Computed values

KLuW2O8 in C2/c by optB86b-vdW → longitudinal sound speed cl 4.55 km/s, shear-wave speed 2.31 km/s, Debye temp. 322 K [expt.: Debye temperature = 303 K (calorimetric, T^3 term of the low-temperature heat capacity)]
cubic Si3N4 by PBE+D3 → longitudinal sound speed cl 12.7 km/s, shear-wave speed 7.99 km/s, Debye temp. 1282 K [expt.: longitudinal speed of sound = 12.55 km/s (cubic spinel (gamma), ceramic, Brillouin scattering), transverse speed of sound = 7.84 km/s (cubic spinel (gamma), ceramic, Brillouin scattering); Si3N4 (phase not stated): Debye temperature = 1248 K]
GGG (Gd3Ga5O12) by PBE+D3 → longitudinal sound speed cl 6.13 km/s, shear-wave speed 3.35 km/s, Debye temp. 486 K [expt.: longitudinal speed of sound = 6.4 km/s (garnet, single crystal, 293 K, Hill average of single-crystal constants, adiabatic, ultrasonic pulse), transverse speed of sound = 3.528 km/s (garnet, single crystal, 293 K, Hill average of single-crystal constants, adiabatic, ultrasonic pulse), Debye temperature = 515 K (garnet, from elastic constants)]
half-Heusler TiCoSb in F-43m by PBE → longitudinal sound speed cl 5.72 km/s, shear-wave speed 3.20 km/s, Debye temp. 411 K [expt.: longitudinal speed of sound = 5.691 km/s (half-Heusler, ceramic), transverse speed of sound = 3.23 km/s (half-Heusler, ceramic), Debye temperature = 416 K (polycrystal, from elastic constants, from speeds of sound)]